Relaxed structures from a DFT study of P on Be's site in BeO (P63mc)

They can include metastable forms and reference structures, such as a clean host or a free molecule. Learned potentials proposed many of the starting structures, and made any amorphous part.

A periodic cell (Be51O52P, charge -4, net moment 1 μB), relaxed in HSE06 with forces of up to 0.16 eV/Å left:
104
Lattice="6.7271 6.991 0 -2.6908 9.3213 0 4.0363 2.3303 8.741" pbc="T T T"
Be 4.022 13.246 0.001
Be -1.669 8.89 0.091
Be -0.554 10.976 0.129
P 0.034 1.432 0.307
O 4.003 8.549 1.635
O 1.356 3.901 1.683
O 4.027 3.853 1.665
O 0.007 6.19 1.661
O 2.702 6.215 1.661
O 5.348 6.171 1.652
O -1.338 8.504 1.719
O 1.338 8.534 1.662
O 0.019 10.868 1.72
O 2.724 10.871 1.659
O 5.389 10.89 1.67
O 4.024 13.211 1.662
Be 5.475 7.833 1.837
Be 1.358 10.085 2.145
Be 2.681 3.09 2.208
Be 1.356 5.44 2.177
Be 4.034 5.426 2.188
Be 0.001 7.75 2.162
Be 2.696 7.774 2.174
Be 4.066 10.079 2.18
Be 2.692 12.415 2.179
Be 5.384 12.431 2.179
Be 4.024 14.772 2.194
Be -1.332 10.074 2.263
Be 6.735 10.117 2.255
O 6.743 8.555 2.508
O 4.027 5.406 3.834
O 1.362 5.463 3.817
O 0.02 7.732 3.842
O 2.682 7.773 3.827
O 1.385 10.073 3.807
O 4.061 10.088 3.83
O 2.696 12.416 3.824
O 5.376 12.451 3.823
O 4.037 14.762 3.828
O 2.689 3.094 3.852
O 6.722 10.258 3.94
O 5.284 7.713 4.033
O 5.51 16.987 3.955
Be 6.695 8.52 4.154
Be 2.694 6.227 4.347
Be 2.71 10.838 4.343
Be 4.049 13.222 4.348
Be 1.344 3.923 4.389
Be 4.037 3.869 4.385
Be 5.378 6.217 4.392
Be 1.349 8.53 4.366
Be 4.036 8.523 4.422
Be 0.039 10.831 4.38
Be 5.374 10.905 4.42
Be 6.736 13.196 4.375
Be 5.408 15.496 4.412
O 2.666 6.231 5.95
O 2.683 10.812 5.94
O 4.084 13.225 5.938
O 4.053 3.871 6.013
O 5.434 6.183 6
O 1.341 8.526 6.016
O 6.752 8.55 6.044
O 5.359 10.875 6.036
O 8.066 10.92 5.981
O 6.741 13.204 6.005
O 6.764 17.818 5.975
O 4.014 8.534 6.064
O 5.393 15.496 6.052
Be 2.657 3.07 6.509
Be 4.047 5.485 6.526
Be 1.358 10.089 6.545
Be 2.777 12.373 6.494
Be 8.088 12.434 6.545
Be 2.696 7.758 6.594
Be 5.407 7.761 6.552
Be 8.071 7.763 6.559
Be 4.029 10.098 6.643
Be 6.729 10.086 6.571
Be 5.376 12.408 6.635
Be 4.035 14.72 6.568
Be 6.732 14.737 6.572
O 8.976 9.831 7.948
O 3.262 12.114 7.899
O 4.023 5.935 7.97
O 6.682 5.409 8.21
O 8.037 7.647 8.22
O 2.622 7.834 8.233
O 5.454 7.791 8.223
O 4.137 9.965 8.208
O 6.675 10.088 8.219
O 5.61 12.363 8.185
O 8.141 12.434 8.181
O 6.732 14.744 8.218
O 8.03 17.09 8.178
Be 5.343 6.234 8.711
Be 4.058 8.527 8.719
Be 9.374 8.535 8.696
Be 6.748 8.55 8.718
Be 5.35 10.875 8.7
Be 8.064 10.851 8.68
Be 6.78 13.173 8.728
Be 9.452 13.213 8.723
Be 5.344 15.461 8.74

A periodic cell (Be51O52P, charge -5), relaxed in HSE06 with forces of up to 0.18 eV/Å left:
104
Lattice="6.7271 6.991 0 -2.6908 9.3213 0 4.0363 2.3303 8.741" pbc="T T T"
P 0.243 1.918 0.011
Be 0.003 6.195 0.021
Be 5.519 10.444 0.048
Be 2.771 10.893 0.003
Be 1.365 13.181 0
Be 1.137 0.9 1.595
O -1.364 8.56 1.582
O 0.015 10.887 1.615
O 4.039 3.881 1.671
O 1.387 3.958 1.701
O -0.005 6.237 1.681
O 5.357 6.237 1.673
O 2.707 6.251 1.684
O 1.323 8.567 1.657
O 4.018 8.556 1.673
O 2.706 10.888 1.668
O 5.342 10.914 1.672
O 4.002 13.256 1.677
Be 6.731 10.022 1.785
Be 2.662 3.102 2.183
Be 4.027 5.442 2.205
Be 1.341 5.461 2.195
Be -0.036 7.807 2.177
Be 2.673 7.799 2.199
Be 1.312 10.116 2.174
Be 4.054 10.101 2.209
Be 2.691 12.441 2.189
Be 5.369 12.441 2.153
Be 4.028 14.814 2.175
Be 5.314 7.755 2.301
O 6.661 8.54 2.39
O 2.668 3.097 3.825
O 4.005 5.411 3.844
O 1.31 5.456 3.812
O -0.031 7.762 3.816
O 2.648 7.801 3.826
O 1.341 10.109 3.799
O 2.69 12.417 3.822
O 5.361 12.434 3.819
O 4.028 14.774 3.815
O 5.241 7.679 3.95
O 4.039 10.073 3.852
O 8.118 7.73 4.041
Be 6.761 8.564 3.982
O 6.709 10.178 4.034
Be 2.684 10.836 4.346
Be 4.043 13.221 4.334
Be 1.305 3.895 4.389
Be 4.001 3.865 4.37
Be 2.625 6.243 4.379
Be 5.352 6.176 4.434
Be 1.303 8.557 4.404
Be -0.031 10.854 4.39
Be 5.389 10.868 4.414
Be 6.705 13.209 4.367
Be 5.379 15.566 4.407
Be 3.996 8.503 4.466
O 2.475 6.283 5.89
O 2.688 10.782 5.944
O 4.071 13.207 5.935
O 4.047 3.793 5.959
O 5.473 6.135 6.026
O 1.209 8.616 5.966
O 9.424 8.551 6.005
O 8.057 10.909 6.01
O 6.672 13.2 6.011
O 5.387 15.506 6.046
O 4.072 8.49 6.08
O 5.34 10.875 6.067
O 6.731 8.535 6.162
Be 8.065 7.775 6.549
Be 1.313 10.078 6.527
Be 2.763 12.337 6.486
Be 8.062 12.447 6.525
Be 6.748 14.773 6.548
Be 5.442 7.733 6.627
Be 4.03 10.039 6.601
Be 6.726 10.071 6.559
Be 9.367 10.07 6.567
Be 5.366 12.417 6.584
Be 4.093 14.731 6.553
Be 4.311 5.166 6.856
Be 3.022 7.424 6.872
O 3.829 6.35 7.73
O 3.218 12.102 7.915
O 9.019 9.878 8.048
O 6.839 5.426 8.172
O 4.117 10.015 8.234
O 6.661 10.126 8.245
O 8.084 12.406 8.197
O 5.518 12.457 8.225
O 6.761 14.769 8.222
O 8.027 17.181 8.183
O 8.073 7.684 8.25
O 5.475 7.809 8.289
O 2.609 8.095 8.256
Be 2.741 10.834 8.648
Be 5.313 6.13 8.716
Be 6.761 8.56 8.739
Be 9.374 8.573 8.717
Be 8.045 10.84 8.712
Be 5.372 10.894 8.729
Be 4.059 13.199 8.67
Be 8.045 15.641 8.732

A periodic cell (Be51O52P, charge -4, net moment 1 μB), relaxed in DD-RSH-CAM:
104
Lattice="6.7271 6.991 0 -2.6908 9.3213 0 4.0363 2.3303 8.741" pbc="T T T"
Be 1.304 13.129 0
Be -1.678 8.902 0.09
Be -0.556 10.973 0.121
P 0.033 1.438 0.31
O 4.006 8.548 1.635
O 1.352 3.901 1.689
O 4.026 3.854 1.667
O 0.006 6.194 1.663
O 2.701 6.215 1.666
O 5.348 6.175 1.652
O -1.343 8.511 1.719
O 1.339 8.536 1.663
O 0.009 10.87 1.722
O 2.721 10.871 1.657
O 5.388 10.892 1.671
O 4.022 13.211 1.662
Be 5.476 7.836 1.826
Be 1.353 10.087 2.144
Be 2.68 3.092 2.211
Be 1.354 5.439 2.178
Be 4.036 5.431 2.19
Be -0.001 7.755 2.157
Be 2.697 7.776 2.173
Be 4.064 10.079 2.179
Be 2.691 12.414 2.18
Be 5.383 12.43 2.179
Be 4.024 14.772 2.195
Be -1.333 10.075 2.284
Be 6.733 10.118 2.27
O 6.739 8.552 2.504
O 4.027 5.407 3.838
O 1.361 5.462 3.819
O 0.019 7.735 3.843
O 2.682 7.772 3.829
O 1.384 10.075 3.809
O 4.061 10.087 3.832
O 2.696 12.416 3.826
O 5.376 12.452 3.824
O 4.037 14.762 3.83
O 2.689 3.095 3.856
O 6.722 10.259 3.941
O 5.511 16.988 3.958
O 5.288 7.711 4.052
Be 6.687 8.514 4.122
Be 2.693 6.227 4.349
Be 2.711 10.836 4.346
Be 1.339 3.923 4.393
Be 4.037 3.87 4.394
Be 5.378 6.219 4.4
Be 1.351 8.531 4.364
Be 4.039 8.519 4.424
Be 0.038 10.829 4.386
Be 5.377 10.903 4.419
Be 4.05 13.222 4.351
Be 6.737 13.2 4.373
Be 5.409 15.498 4.412
O 2.667 6.233 5.949
O 2.686 10.81 5.941
O 4.087 13.22 5.939
O 4.053 3.869 6.017
O 5.435 6.179 6.004
O 1.339 8.528 6.014
O 5.363 10.874 6.032
O 8.067 10.919 5.982
O 6.746 13.207 6.001
O 6.763 17.816 5.976
O 4.015 8.53 6.063
O 6.755 8.548 6.063
O 5.393 15.494 6.051
Be 2.652 3.065 6.515
Be 4.048 5.491 6.533
Be 1.359 10.09 6.544
Be 2.79 12.364 6.501
Be 8.091 12.435 6.542
Be 2.696 7.762 6.589
Be 5.413 7.763 6.552
Be 8.067 7.761 6.56
Be 4.037 10.091 6.639
Be 6.731 10.08 6.572
Be 5.388 12.404 6.63
Be 4.035 14.716 6.566
Be 6.732 14.737 6.57
O 8.967 9.819 7.943
O 3.26 12.11 7.906
O 4.021 5.952 7.968
O 6.676 5.409 8.21
O 8.031 7.641 8.221
O 2.621 7.842 8.227
O 5.454 7.792 8.226
O 4.162 9.958 8.193
O 6.679 10.084 8.22
O 5.624 12.354 8.172
O 8.144 12.435 8.178
O 6.73 14.744 8.215
O 8.025 17.095 8.18
Be 5.336 6.244 8.703
Be 4.062 8.536 8.716
Be 6.742 8.548 8.719
Be 9.36 8.526 8.685
Be 8.064 10.842 8.671
Be 5.359 10.873 8.689
Be 6.781 13.168 8.719
Be 9.453 13.223 8.713
Be 8.06 15.578 8.738

A periodic cell (Be51O52P, charge -5), relaxed in DD-RSH-CAM with forces of up to 0.17 eV/Å left:
104
Lattice="6.7271 6.991 0 -2.6908 9.3213 0 4.0363 2.3303 8.741" pbc="T T T"
P 0.249 1.924 0.006
Be 0.001 6.204 0.023
Be 5.512 10.446 0.034
Be 2.769 10.891 0
Be 1.371 13.18 0
Be 1.142 0.901 1.595
O -1.365 8.561 1.579
O 0.021 10.885 1.612
O 4.041 3.88 1.676
O 1.39 3.958 1.706
O -0.007 6.237 1.683
O 2.703 6.248 1.688
O 5.358 6.235 1.677
O 1.323 8.566 1.661
O 4.019 8.555 1.678
O 2.708 10.886 1.668
O 5.343 10.913 1.67
O 4.006 13.254 1.675
Be 6.73 10.025 1.773
Be 2.665 3.101 2.185
Be 4.026 5.442 2.207
Be 1.338 5.458 2.2
Be -0.037 7.808 2.177
Be 2.674 7.797 2.201
Be 1.314 10.115 2.177
Be 4.054 10.1 2.21
Be 2.693 12.44 2.187
Be 5.37 12.438 2.156
Be 4.028 14.81 2.174
Be 5.315 7.754 2.301
O 6.664 8.544 2.385
O 2.666 3.098 3.827
O 4.005 5.412 3.846
O 1.305 5.455 3.814
O -0.034 7.765 3.814
O 2.646 7.803 3.826
O 1.338 10.113 3.8
O 2.693 12.417 3.819
O 5.363 12.432 3.821
O 4.028 14.772 3.815
O 5.242 7.68 3.942
O 4.04 10.074 3.854
Be 6.765 8.567 3.951
O 6.708 10.166 4.048
O 8.109 7.736 4.052
Be 2.684 10.837 4.348
Be 4.045 13.218 4.336
Be 1.3 3.892 4.396
Be 4.002 3.866 4.369
Be 2.615 6.248 4.381
Be 5.353 6.18 4.435
Be 1.298 8.563 4.403
Be -0.038 10.856 4.397
Be 5.392 10.863 4.418
Be 6.702 13.211 4.367
Be 5.376 15.571 4.411
Be 3.999 8.499 4.463
O 2.451 6.301 5.883
O 2.691 10.781 5.944
O 4.073 13.205 5.936
O 4.05 3.794 5.954
O 5.477 6.135 6.028
O 1.185 8.634 5.955
O 9.42 8.558 6.008
O 8.055 10.913 6.015
O 6.666 13.203 6.01
O 5.382 15.506 6.048
O 4.082 8.486 6.078
O 5.343 10.875 6.07
O 6.734 8.536 6.203
Be 1.308 10.084 6.524
Be 2.771 12.333 6.486
Be 8.055 12.452 6.519
Be 6.743 14.78 6.543
Be 5.447 7.736 6.632
Be 8.063 7.776 6.556
Be 4.036 10.035 6.598
Be 6.727 10.069 6.569
Be 9.362 10.07 6.571
Be 5.369 12.418 6.58
Be 4.096 14.732 6.553
Be 4.323 5.167 6.849
Be 3.03 7.415 6.872
O 3.815 6.34 7.709
O 3.225 12.102 7.913
O 9.011 9.872 8.048
O 6.851 5.422 8.172
O 2.62 8.1 8.247
O 4.119 10.017 8.233
O 8.08 12.403 8.197
O 5.519 12.455 8.223
O 6.766 14.769 8.22
O 8.029 17.178 8.182
O 8.072 7.681 8.258
O 5.467 7.797 8.296
O 6.657 10.124 8.256
Be 2.746 10.837 8.643
Be 5.326 6.138 8.722
Be 6.753 8.553 8.74
Be 9.371 8.568 8.712
Be 8.04 10.833 8.708
Be 5.375 10.892 8.732
Be 4.073 13.193 8.663
Be 8.055 15.637 8.723

A periodic cell (Be51O52P, charge -4, atomic moments summing to 0.6 μB), relaxed in r2SCAN:
104
Lattice="6.7271 6.991 0 -2.6908 9.3213 0 4.0363 2.3303 8.741" pbc="T T T"
Be 1.157 3.36 0.117
Be 5.535 10.387 0.112
P -0.071 1.625 0.323
O 5.347 6.192 1.645
O 1.36 3.894 1.716
O 4.021 3.867 1.662
O -0.007 6.206 1.656
O 2.696 6.234 1.658
O -1.341 8.541 1.663
O 1.331 8.549 1.659
O 3.986 8.556 1.658
O 0.027 10.857 1.68
O 2.71 10.888 1.661
O 5.359 10.904 1.721
O 4.009 13.235 1.658
Be 5.479 7.829 1.878
Be 1.345 5.444 2.142
Be 2.68 3.094 2.204
Be 4.024 5.446 2.181
Be -0.009 7.754 2.168
Be 2.691 7.778 2.187
Be 1.361 10.095 2.178
Be 4.051 10.092 2.209
Be 2.687 12.44 2.179
Be 5.367 12.442 2.153
Be 4.021 14.795 2.167
Be -1.332 10.091 2.252
Be 6.723 10.126 2.272
O 6.756 8.566 2.52
O 2.685 3.097 3.848
O 4.017 5.421 3.829
O 1.347 5.471 3.81
O 0.009 7.745 3.835
O 2.668 7.787 3.83
O 1.383 10.092 3.814
O 2.685 12.44 3.827
O 5.361 12.472 3.831
O 4.036 14.786 3.809
O 4.041 10.107 3.851
O 5.523 16.993 3.941
O 5.266 7.732 4.006
O 6.705 10.275 3.963
Be 6.683 8.543 4.176
Be 2.675 6.241 4.344
Be 4.036 13.246 4.343
Be 1.334 3.936 4.387
Be 4.022 3.889 4.388
Be 5.371 6.243 4.381
Be 1.341 8.542 4.375
Be 4.024 8.536 4.426
Be 0.032 10.845 4.387
Be 2.701 10.865 4.358
Be 5.36 10.926 4.418
Be 6.727 13.206 4.365
Be 5.401 15.513 4.407
O 2.644 6.255 5.939
O 4.065 13.236 5.947
O 4.036 3.9 6.017
O 5.438 6.208 5.98
O 1.313 8.549 6.006
O 6.754 8.578 6.016
O 2.67 10.841 5.956
O 8.063 10.945 5.982
O 6.721 13.215 6.018
O 5.38 15.513 6.044
O 6.752 17.839 5.975
O 4.005 8.568 6.052
O 5.343 10.907 6.056
Be 2.646 3.093 6.521
Be 4.039 5.543 6.516
Be 1.337 10.105 6.546
Be 2.731 12.411 6.511
Be 2.692 7.778 6.636
Be 5.395 7.789 6.602
Be 8.054 7.785 6.553
Be 4.012 10.104 6.61
Be 6.731 10.106 6.56
Be 5.369 12.445 6.589
Be 8.092 12.457 6.553
Be 4.016 14.754 6.564
Be 6.721 14.765 6.574
O 4.024 6.09 7.916
O 8.952 9.828 7.948
O 3.124 12.186 7.949
O 6.706 5.368 8.207
O 8.022 7.665 8.212
O 2.611 7.973 8.19
O 5.433 7.954 8.175
O 4.043 10.065 8.241
O 6.652 10.159 8.213
O 8.087 12.43 8.187
O 5.481 12.458 8.23
O 6.713 14.766 8.218
O 8.032 17.142 8.183
Be 4.037 8.505 8.687
Be 6.714 8.572 8.707
Be 9.368 8.552 8.694
Be 2.689 10.913 8.707
Be 5.351 10.881 8.727
Be 8.059 10.855 8.695
Be 4.039 13.147 8.719
Be 6.79 13.216 8.74
Be 5.318 15.5 8.738
Be 8.06 15.59 8.727

A periodic cell (Be51O52P, charge -4, atomic moments summing to 0.6 μB), relaxed in r2SCAN:
104
Lattice="6.7271 6.991 0 -2.6908 9.3213 0 4.0363 2.3303 8.741" pbc="T T T"
Be 2.779 10.882 0.005
Be 1.201 3.417 0.095
Be 5.575 10.343 0.126
P 0.089 1.635 0.316
O -1.327 8.518 1.641
O 1.374 3.907 1.723
O 4.038 3.87 1.661
O 0.007 6.21 1.657
O 2.708 6.236 1.663
O 5.363 6.217 1.671
O 1.339 8.551 1.656
O 4.013 8.551 1.677
O 0.052 10.866 1.658
O 2.723 10.883 1.667
O 5.376 10.895 1.714
O 4.022 13.232 1.659
Be -1.451 10.149 1.864
Be 5.385 12.44 2.146
Be 2.688 3.091 2.202
Be 1.356 5.448 2.152
Be 4.034 5.435 2.179
Be -0.005 7.766 2.173
Be 2.685 7.782 2.183
Be 1.353 10.096 2.18
Be 4.06 10.098 2.209
Be 2.699 12.437 2.18
Be 4.04 14.793 2.168
Be 5.36 7.778 2.253
Be 6.73 10.125 2.271
O 6.707 8.563 2.516
O 2.694 3.1 3.847
O 4.019 5.413 3.831
O 1.351 5.479 3.816
O 0.009 7.757 3.834
O 2.664 7.791 3.829
O 1.377 10.091 3.814
O 2.694 12.432 3.829
O 5.374 12.466 3.825
O 4.042 14.782 3.809
O 5.234 7.698 3.941
O 4.054 10.102 3.851
O 8.173 7.705 4.014
O 6.726 10.269 3.964
Be 6.765 8.537 4.172
Be 2.675 6.241 4.347
Be 4.051 13.241 4.337
Be 1.35 3.938 4.39
Be 4.026 3.88 4.388
Be 5.375 6.208 4.386
Be 1.336 8.548 4.378
Be 4.011 8.538 4.43
Be 0.012 10.843 4.385
Be 2.701 10.858 4.354
Be 5.38 10.922 4.418
Be 6.732 13.215 4.367
Be 5.404 15.544 4.402
O 2.652 6.25 5.939
O 4.082 13.239 5.938
O 4.05 3.9 6.018
O 5.449 6.217 5.973
O 1.327 8.551 6.008
O 4.028 8.56 6.041
O 6.747 8.575 6.031
O 2.684 10.836 5.951
O 8.076 10.936 5.988
O 6.738 13.211 6.021
O 6.769 17.849 5.99
O 5.359 10.905 6.053
O 5.397 15.509 6.054
Be 2.66 3.089 6.54
Be 4.048 5.541 6.513
Be 8.071 7.786 6.549
Be 1.346 10.108 6.55
Be 2.748 12.413 6.495
Be 2.706 7.774 6.637
Be 5.411 7.787 6.614
Be 4.03 10.103 6.602
Be 6.742 10.104 6.564
Be 5.385 12.445 6.588
Be 8.107 12.447 6.562
Be 4.041 14.759 6.554
Be 6.737 14.762 6.573
O 4.021 6.094 7.91
O 3.155 12.175 7.926
O 8.981 9.845 7.975
O 6.744 5.387 8.187
O 8.045 7.676 8.222
O 5.449 7.929 8.192
O 2.63 7.994 8.184
O 4.068 10.059 8.229
O 6.665 10.15 8.221
O 8.119 12.407 8.206
O 5.508 12.458 8.226
O 6.741 14.763 8.219
O 8.043 17.15 8.188
Be 4.052 8.504 8.693
Be 6.732 8.566 8.712
Be 9.387 8.574 8.715
Be 8.068 10.833 8.713
Be 2.709 10.895 8.688
Be 5.366 10.885 8.724
Be 4.054 13.169 8.702
Be 5.349 15.506 8.732
Be 8.078 15.594 8.727
